DFT results

Task: estimate the r²SCAN+rVV10 result for Co2PdTe6 (space group P-31m).
Answer: K0 58 GPa

Task: estimate the r2SCAN result for Th2CN (space group R-3m).
Answer: K0 170 GPa

Q: What does r²SCAN+rVV10 give for Sc4Sb3Te (space group P63/mmc)?
A: The K0 is 72 GPa.

Q: What does r²SCAN+rVV10 give for Ca2LaZn (space group #139)?
A: The K0 is 28 GPa.

Task: estimate the r2SCAN result for Y4Mg3Zn (space group P4/mmm).
Answer: K0 48 GPa

Q: What does r2SCAN give for Nd5Se7 (space group #12)?
A: The K0 is 64 GPa.

Q: What does r2SCAN give for ScZr5N4 (space group #12)?
A: The K0 is 179 GPa.

Task: estimate the r²SCAN+rVV10 result for Ac3Al2Sn2 (space group #71).
Answer: K0 57 GPa

Q: What does r2SCAN give for Ba2LaTaO6 (space group #12)?
A: The K0 is 132 GPa.

Q: What does r2SCAN give for HgThV2O8 (space group #119)?
A: The K0 is 132 GPa.

Task: estimate the r2SCAN result for Y2MoO6 (space group P2/c).
Answer: K0 157 GPa

Q: What does r2SCAN give for SrIr2O6 (space group #162)?
A: The K0 is 105 GPa.

Q: What does r²SCAN+rVV10 give for ordered PbTe0.5Se0.5 (space group #166)?
A: The K0 is 49 GPa.

Q: What does PBEsol give for Mg6Cu16Si7 (space group #225)?
A: The K0 is 123 GPa.

Q: What does r²SCAN+rVV10 give for Pb(OH)Cl (space group C2/m)?
A: The K0 is 38 GPa.

Q: What does r²SCAN+rVV10 give for Ca2Sb2O7 (space group Imma)?
A: The K0 is 160 GPa.
When it is measured, the bulk modulus is 154.6 GPa (295 K, high-pressure X-ray diffraction to 9.23 GPa).

Task: estimate the r2SCAN result for Ca3Cu2Al7 (space group #166).
Answer: K0 72 GPa

Q: What does r2SCAN give for Zr2PtSi2 (space group #71)?
A: The K0 is 175 GPa.

Q: What does PBEsol give for TiWCu (space group #129)?
A: The K0 is 198 GPa.

Task: estimate the r2SCAN result for Sc2TlS (space group #166).
Answer: K0 82 GPa

Q: What does r2SCAN give for Ni3PtSi4 (space group #11)?
A: The K0 is 184 GPa.

Task: estimate the r2SCAN result for Sc4PtGe3 (space group #25).
Answer: K0 104 GPa

Task: estimate the r2SCAN result for Pd5InAl2 (space group I4/mmm).
Answer: K0 159 GPa

Task: estimate the r2SCAN result for L21 ScNi2Ga.
Answer: K0 147 GPa